{"formula": "Ti5In2Al", "sg": "I4/mmm", "xc": "r²SCAN+rVV10", "calculated band gap [eV]": 0.00}
{"formula": "LiSnP", "sg": "#186", "xc": "r²SCAN+rVV10", "calculated band gap [eV]": 0.60}
{"formula": "CsKGeS2", "sg": "C2/m", "xc": "hybrid DFT (HSE06)", "calculated band gap [eV]": 2.56}
{"formula": "LiSr2Nb3O10", "sg": "#119", "xc": "hybrid DFT (HSE06)", "calculated band gap [eV]": 2.96}
{"formula": "Hg3ZnS4", "sg": "P-43m", "xc": "DD-r²SCANH with spin-orbit coupling", "calculated band gap [eV]": 1.04}
{"formula": "YInTe3", "sg": "Cmc21", "xc": "hybrid DFT (HSE06)", "calculated band gap [eV]": 1.39}
{"formula": "Pb16O15Se", "sg": "#8", "xc": "r²SCAN+rVV10", "calculated band gap [eV]": 1.98}
{"formula": "V3SiC", "sg": "#63", "xc": "DFT (r2SCAN)", "calculated band gap [eV]": 0.00}
{"formula": "AgSeCN", "sg": "#160", "xc": "hybrid DFT (HSE06)", "calculated band gap [eV]": 2.92}
{"formula": "GeSi2S6", "sg": "#15", "xc": "hybrid DFT (HSE06)", "calculated band gap [eV]": 2.80}
{"formula": "Li3NbO4", "sg": "I-43m", "xc": "hybrid DFT (HSE06)", "calculated band gap [eV]": 5.51}
{"formula": "(SF6)7(TeF6)", "sg": "#229", "xc": "hybrid DFT (HSE06)", "calculated band gap [eV]": 7.13}
{"formula": "TiTe7S8O32", "sg": "#1", "xc": "hybrid DFT (HSE06)", "calculated band gap [eV]": 3.99}
{"formula": "Ti4V7WO28", "sg": "#146", "xc": "hybrid DFT (HSE06)", "calculated band gap [eV]": 0.00}
{"formula": "triclinic CaGe2O5", "xc": "DD-RSH-CAM with spin-orbit coupling", "calculated band gap [eV]": 6.35}
{"formula": "SrMn4O8", "sg": "#14", "xc": "DFT (r2SCAN)", "calculated band gap [eV]": 1.05}
{"formula": "KZn(CO3)F", "sg": "#188", "xc": "an optimally tuned hybrid with spin-orbit coupling", "calculated band gap [eV]": 8.50}
{"formula": "Pr2NiIr", "sg": "#11", "xc": "DFT (r2SCAN)", "remark": "4f levels left out", "calculated band gap [eV]": 0.00}
{"formula": "GaAl7C32N16H32Br24", "sg": "C2", "xc": "hybrid DFT (HSE06)", "calculated band gap [eV]": 3.66}
{"formula": "Cd3Te2Se", "sg": "Cc", "xc": "HSE06+D3", "calculated band gap [eV]": 1.55}
{"formula": "Sc2Ir6B", "sg": "Fm-3m", "xc": "DFT (r2SCAN)", "calculated band gap [eV]": 0.00}
{"formula": "Lu2ReIr3", "sg": "#194", "xc": "DFT (r2SCAN)", "calculated band gap [eV]": 0.00}
{"formula": "MgZn3O4", "sg": "#8", "experiment": "Mg0.25Zn0.75O (alloy, wurtzite, P63mc): band gap = 3.8 eV (film, 300 K, optical absorption)", "xc": "DD-RSH-CAM with spin-orbit coupling", "calculated band gap [eV]": 4.73}
{"formula": "Ca16RuSi7O32", "sg": "P1", "xc": "hybrid DFT (HSE06)", "calculated band gap [eV]": 2.99}